Calculated properties

| Compound | Symmetry | System | observed | Method | Remark | Result |
|---|---|---|---|---|---|---|
| NbAuGa | P-6m2 | - | - | PBEsol | - | ΔEf -0.24 eV atom⁻¹ |
| C10H16N2O3S4 | C2/c | - | - | r2SCAN+D3(BJ) | - | ΔEf -0.21 eV atom⁻¹ |
| LaCuGe | P-6m2 | - | - | vdW-DF3-opt1 | - | volume per atom 21.3 Å^3/atom |
| fcc xenon | Fm-3m | - | - | r2SCAN+rVV10 | doubtful | reciprocal of the direction-averaged inverse hole effective mass 1.325 mₑ |
| CH6F6N3As | R-3m | at 1.5 GPa | - | HSE06+D3(BJ) | - | calculated direct gap Eg,dir 5.412 eV |
| magnesium rhodium copper oxide Mg2RhCuO6 | R3 | uniaxial strain ∥ [11-20]: +2% | - | SevenNet-l3i5 (machine-learned potential) | - | energy relative to the unstrained structure 1.587 meV per atom; tension-positive uniaxial stress 2.500 GPa |
| beta-Mn2V2O7 | C2/m | -1.6% biaxial strain in the (001) plane | unstrained Mn2V2O7 (alpha, triclinic, P-1): ordered moment 5.19 μB (single crystal, for Mn, 4 K, single-crystal neutron diffraction refinement) | MN15 | - | maximum atom-resolved spin moment 4.555 Bohr magnetons; energy relative to the unstrained structure 2.421 meV per atom; mean biaxial stress (tension positive) -1.523 GPa |
| GeSiO4 | I41md | - | - | BEEF-vdW | - | volume per atom 8.9 Å^3/atom |